Simulation summary

In the lab, NiTiO3 (R-3) shows a volume of 10.11 Å³/atom (diffraction). ilmenite-type NiTiO3 was studied in r²SCAN+rVV10 (remark: not the ground state), where its volume equals 9.9 Å³/atom.
Within MACE-MPA-0 (machine-learned potential), monoclinic Ag2BiSbSe4 (P2/m) is found to have a bulk modulus of 53 GPa.
Within DFT (PBEsol), tetragonal LiSr2AgO4 (P4/mmm) (remark: without LO-TO splitting) is found to have a highest zone-center phonon of 581 cm-1.
Within DFT (r2SCAN), MgNi2Si2 (I4/mmm) is found to have a density of states within about 0.2 eV of the Fermi level of 0.477 states/eV per atom, a Drude plasma energy (mean over directions) of 5.388 eV, a Drude plasma energy (in the basal plane) of 5.331 eV, a Drude plasma energy (along c) of 5.501 eV, a resistivity times mean free path, ρλ (mean over directions) of 10.12 10⁻¹⁶ Ω m² and a resistivity times mean free path, ρλ (in the basal plane) of 9.802 10⁻¹⁶ Ω m².
Within PET-OMAD-S (machine-learned potential), rhombohedral BeCu4S4Te (R3m) is found to have a volume of 17.5 Å³/atom.
Within optB88-vdW, rhombohedral GaGeSb2 (R-3m) is found to have a density of states within about 0.2 eV of the Fermi level of 0.540 states/eV per atom and a mean Fermi velocity of 10.65 10⁵ m/s.
Within hybrid DFT (HSE06), orthorhombic Pb2SrS3 (Immm) is found to have a volume of 26.9 Å³/atom.
BaZn2AgGe (I4mm) was studied in PET-MAD-S 1.6 (machine-learned potential), where its formation energy equals -0.35 eV/atom.
Within hybrid DFT (HSE06), BaPdAgGa (R3m) is found to have an elastic constant C13 of 26.55 GPa, an elastic constant C33 of 67.23 GPa, an elastic constant C44 of 12.07 GPa, a Poisson's ratio (Hill average) of 0.337, a longitudinal speed of sound in a polycrystal of 3.238 km/s and a transverse speed of sound in a polycrystal of 1.606 km/s.
Within DFT (r2SCAN), tetragonal VZrCN (P4/nmm) is found to have a volume of 10.8 Å³/atom.
In3AlP3Bi (Cm) was studied in DFT (PBEsol), where its formation energy equals -0.14 eV/atom.
Within r²SCAN+rVV10, rhombohedral Cd2Zn3SSe4 (R3m) (biaxial ε∥ = -4.5%, (11-20) plane) is found to have an energy relative to the unstrained cell of 31.20 meV/atom and a mean in-plane stress, positive in tension of -4.471 GPa.